[HSE06+D3] CdI2-type SiS2 [P-3m1], at 4 GPa: calculated band gap = 2.12 eV
[DFT-PBEsol] tetragonal Au₄Ba₃La [No. 123]: calculated band gap = 0.00 eV
[TASK] Ca4GeTe2S3 [C2], -2.4% uniaxial strain along [100]: calculated band gap = 2.77 eV
[DFT (r2SCAN)] InGa2BN4 [P-4m2]: calculated band gap = 1.52 eV
[DFT-PBEsol] rhombohedral Co₈TaY₃ [No. 160]: calculated band gap = 0.00 eV
[hybrid DFT (HSE06)] monoclinic O₇SrTi₃ [No. 11], -1% uniaxial strain parallel to [100]: calculated band gap = 3.99 eV
[hybrid DFT (HSE06)] orthorhombic NiPdTa [No. 59]: calculated band gap = 0.00 eV
[DFT (LDA)] trigonal Ga₂SeTe [No. 164]: calculated band gap = 0.16 eV; vs experiment: GaTe0.5Se0.5 (alloy, monoclinic, C2/m): band gap = 1.8 eV (nanostructure, photoluminescence)
[hybrid DFT (HSE06)] RbTiPO5 [Pna21], at 10 GPa: calculated band gap = 5.02 eV; vs experiment: RbTiPO5 (Pna21) at ambient pressure: optical gap = 3.35 eV (along b, polarized transmission)
[hybrid DFT (HSE06)] orthorhombic H₄I₂O₂Pd [No. 53], at 2.5 GPa: calculated band gap = 1.53 eV
[TPSSh] Ni2In-type barium difluoride, at 12 GPa: calculated band gap = 7.03 eV; vs experiment: BaF2 (Fm-3m) at ambient pressure: band gap = 10.59 eV
[HISS] orthorhombic Au₅Co₂Si [No. 55]: calculated band gap = 0.00 eV
[DD-RSH-CAM] vacancy-ordered double perovskite rubidium chloroplatinate [No. 225], biaxially strained by +0.5% in the (001) plane: calculated band gap = 4.97 eV
[evGW0@r2SCAN] tetragonal Hg₂Pb₂SeTe₃ [No. 115]: calculated band gap = 0.83 eV
[DFT-PBEsol] cubic NiV₃ [No. 223], -1% uniaxial strain parallel to [111]: calculated band gap = 0.00 eV; vs experiment: unstrained NiV3 (A15, Pm-3n): band gap = 0 eV (a metal, no gap)
[DFT-PBEsol] rhombohedral Ba₄O₁₂Ru₂TaZr [No. 166], biaxially strained by -0.5% in the (0001) plane: calculated band gap = 0.00 eV